First-principles data

| Compound | Symmetry | System | Method | Remark | Volume [Å³ per atom] | lab value |
|---|---|---|---|---|---|---|
| Au2ZnIn2Se4S | Cm | - | PET-OMat-S (machine-learned potential) | - | 26.8 | - |
| ordered Rb0.5Li0.5Br | Immm | - | MACE-MPA-0 (machine-learned potential) | - | 33.3 | Rb0.5Li0.5Br (Cmcm): volume 31.56 Å³/atom (diffraction) |
| NiCoS2 | P-4m2 | - | r2SCAN+rVV10 | not the ground state | 16.1 | - |
| BaCdOPo | P63mc | - | DFT-r2SCAN | - | 29.7 | - |
| ordered Mo1.5W1.5Pt | C2 | - | DFT-PBEsol | - | 15.4 | - |
| Zn2GaAl2 | I4/mmm | - | DFT-PBEsol | - | 17.4 | - |
| MgSn2Se3 | P-3m1 | - | DFT-PBEsol | - | 24.6 | - |
| ordered In1.5Ga0.5Se3 | R3 | - | DFT-r2SCAN | - | 24.7 | - |
| SnGe2SiO8 | C2/m | - | DFT-r2SCAN | - | 9.5 | - |
| Y2Fe2CSi2 | C2/m | at 3 GPa | DFT-r2SCAN | - | 15.0 | - |
| InGa2BSb4 | R3m | - | DFT-HSE06 | - | 27.6 | - |
| NaZrAsO5 | C2/c | - | AM05 | - | 13.8 | - |